Experimentally, unstrained PdSe (P42/m) has a band gap of 0.2 eV (thermal gap). HISS predicts that PdSe (R3̄m, No. 166) (same cell size and shape as PtSe) has a calculated energy band gap of 0.0 eV.
PBEsol+DMFT predicts that CoAg₃Ti₃Al (C222, No. 21) has a max. long-lived d moment (PM state) of 0.529 Bohr magnetons, a largest instantaneous d-shell moment m_inst of 1.736 Bohr magnetons and a quasiparticle mass enhancement of 1.436.
r²SCAN+SOC gives PtTiGeSi (P4mm, No. 99) a mean density of states in a window of roughly ±0.2 eV centred on EF of 0.679 states/eV per atom.
rMS-RPBEl predicts that BaMg₅Ga₂ (Immm, No. 71) has a mean density of states in a window of roughly ±0.2 eV centred on EF of 0.398 states/eV per atom.
DFT (PBEsol) gives Y₃ScGeBiTe₂ (Pm, No. 6) an E_form of -1.2 eV per atom.
DFT (LDA) predicts that a sheet of SnTiS2Se2 has a mean density of states in a window of roughly ±0.2 eV centred on EF of 0.162 states/eV per atom.
hybrid DFT (HSE06) predicts that K₂NaTa₃O₉ (P3̄m1, No. 164) ((0001) plane strained biaxially by -2.4%, remaining dimensions unchanged) has a calculated energy band gap of 3.7 eV.
G0W0+BSE gives LaScAl₂O₆ (P3̄m1, No. 164) (+1.5% uniaxial strain parallel to [112̄0]) a reflectance (589 nm) of 11.95 % and a n(589 nm) of 2.056.
DFT (r2SCAN) gives MnIrZn4 (Immm) (remark: not the ground state) a V/N of 14 Å³ per atom.
PBEsol+DMFT gives Mn₃Sn (P6₃/mmc, No. 194) a max. long-lived d moment (PM state) of 2.056 Bohr magnetons and a largest instantaneous d-shell moment m_inst of 2.703 Bohr magnetons.
DFT (LDA) predicts that Mn₂FeSi (P4/mmm, No. 123) has a local orbital moment on the most magnetic species of 0.037 Bohr magnetons.
PET-MAD-S 1.6 (machine-learned potential) predicts that Ir₃RhAl₄ (P2/m, No. 10) has a compression modulus of 196 GPa.
Experimentally, CdGa2O4 (Fd-3m) has a band gap of 3.5 eV (powder, diffuse reflectance). hybrid DFT (HSE06) predicts that CdGa₂O₄ (R3m, No. 160) has a calculated energy band gap of 2.6 eV.
DFT (PBEsol) predicts that Nb₂IrAl₃ (P6₃/mmc, No. 194) has an E_form of -0.6 eV per atom.
DFT (r2SCAN) predicts that Sc₄PtCo₂Ga (R3̄m, No. 166) has a volumetric mass density of 6.848 g cm⁻³, a mean nearest-neighbor separation of 2.793 Å, a lattice parameter a of 4.580 Å, a unit-cell parameter c of 22.52 Å and a mean Co-site bond distance (CN = 14) of 2.995 Å.
DFT (LDA) predicts that Mg8SeTe7 (Pmm2) (+1.5% uniaxial strain along [010]) has a calculated min. direct gap of 1.882 eV.
PET-OMat-S (machine-learned potential) predicts that Cu₂GaAlSe₄ (Ama2, No. 40) has a compression modulus of 60 GPa.
LDA (VWN) predicts that CdAg₃ (Cmcm, No. 63) has a mean density of states in a window of roughly ±0.2 eV centred on EF of 0.236 states/eV per atom.
DFT (PBEsol) gives Al₉Ga₃N₂ (P3̄m1, No. 164) an E_form of -0.1 eV per atom.
DFT (r2SCAN) gives wolframite InNbO₄ (+1.6% strain along [100], no Poisson relaxation) a calculated min. direct gap of 3.820 eV.
RS-DDH gives Mg₅PbSSe₅ (R3, No. 146) a calculated min. direct gap of 3.155 eV.
HLE16 gives Li₂BaSiO₄ (I4̄2m, No. 121) (same cell size and shape as Li₂BaGeO₄) a calculated min. direct gap of 6.662 eV.
rVV10 predicts that C₁₀H₁₄MgN₄O₈ (P1̄, No. 2) (biaxially strained by -0.75% in the (001) plane) has a calculated min. direct gap of 3.118 eV.
DFT (LDA) gives AlZrSc₅Sn (Amm2, No. 38) (same cell size and shape as MgZrSc₅Sn) a mean density of states in a window of roughly ±0.2 eV centred on EF of 1.699 states/eV per atom.
PET-OMat-S (machine-learned potential) predicts that CuCoCl₃Br (P1, No. 1) has a Debye temperature (elastic) of 132.8 K.
DFT (r2SCAN) predicts that MoFeIr₂ (P4/mmm, No. 123) (+1.2% uniaxial strain parallel to [001]) has a calculated energy band gap of 0.0 eV.
r²SCAN+D3(BJ) gives HfSnS₃Se (Cm, No. 8) (-1.6% uniaxial strain parallel to [010]) a calculated energy band gap of 0.0 eV.
hybrid DFT (HSE06) gives InAlB₂Sb₄ (I4̄2m, No. 121) (remark: doubtful: the gap is so narrow that the bands may be inverted) a harmonic average of the effective mass of holes over crystal directions of 0.124 m0.
DFT (PBEsol) predicts that Mn3ZnGe2 (P6/mmm) (on the lattice of Mn3SnGe2) has a calculated energy band gap of 0.0 eV.
DFT (r2SCAN) gives Hf2WTiO8 (C222) a V/N of 13 Å³ per atom.
PET-OMAD-S (machine-learned potential) predicts that Ge6Si5C3 (Cm) has a min. optical phonon freq. at Γ (imag. as negative) of 69.50 1/cm.
DFT (r2SCAN) gives stannite Cu₂CdSiTe₄ (I4̄2m, No. 121) a calculated energy band gap of 0.7 eV.